CuCaSr (P6_3mc, hexagonal) by DFT-PBE → ΔH_f 0.07 eV/atom
Mn2(SO4)3 (manganese(III) sulfate) (R3, rhombohedral) by r²SCAN+rVV10 → ΔH_f -1.58 eV/atom; vs observed: Mn2(SO4)3 (phase not stated): formation enthalpy = -666.9 kcal/mol (298 K)
Cu3AcTe3 (R-3, rhombohedral) by DFT-r2SCAN → ΔH_f -0.65 eV/atom
KSbO2 (C2/c, monoclinic) by DFT-HSE06 → ΔH_f -1.50 eV/atom
Gd3Si2O6Cl5 (C2/m, monoclinic) by DFT-r2SCAN → ΔH_f -3.05 eV/atom
Fe2YN2 (P-3m1, trigonal) by DFT-r2SCAN → ΔH_f -0.62 eV/atom
Ta7Hf6B16 (Imm2, orthorhombic) by DFT-r2SCAN → ΔH_f -0.92 eV/atom
NbLaBa2O6 (C2/m, monoclinic) by DFT-r2SCAN → ΔH_f -3.30 eV/atom
MnCs3Cl5 (P6_3/mcm, hexagonal) by r²SCAN+rVV10 → ΔH_f -2.08 eV/atom
sylvanite AuAgTe4 by DFT-PBE → ΔH_f -0.07 eV/atom
LaPdAuSn2 (P4/nmm) by DFT-r2SCAN → ΔH_f -0.79 eV/atom
UNCl (P4/nmm) by DFT-r2SCAN → ΔH_f -2.04 eV/atom
SrPbLu2O6 (P21) by DFT-r2SCAN → ΔH_f -2.83 eV/atom
AlLa3O (Pm-3m, cubic) by DFT-PBEsol → ΔH_f -1.37 eV/atom
Fe6Ba4O13 (I-43m, cubic) by r²SCAN+U → ΔH_f -2.18 eV/atom
FeNaS2 (Pna2_1, orthorhombic) by DFT-r2SCAN → ΔH_f -0.91 eV/atom
NaNiO2 (Cc) by r²SCAN+U → ΔH_f -1.32 eV/atom
Fe3LiC (Pm-3m, cubic) by DFT-PBE → ΔH_f 0.10 eV/atom
NbWS (P4/nmm) by r²SCAN+rVV10 → ΔH_f -0.59 eV/atom
In2Ba3S5Cl2 (Amm2, orthorhombic) by DFT-r2SCAN → ΔH_f -1.90 eV/atom
CdBaSb (C2/m, monoclinic) by DFT-r2SCAN → ΔH_f -0.89 eV/atom
Pt3Fe (I4/mmm, tetragonal) by DFT-r2SCAN → ΔH_f -0.25 eV/atom; vs observed: Pt3Fe (Pm-3m): formation enthalpy = -82.6 kJ/mol (give or take 0.024)
AlTi2B2 (P-6m2, hexagonal) by DFT-r2SCAN → ΔH_f -0.83 eV/atom
Ag2Cs5F8 (Immm, orthorhombic) by DFT-PBE → ΔH_f -2.10 eV/atom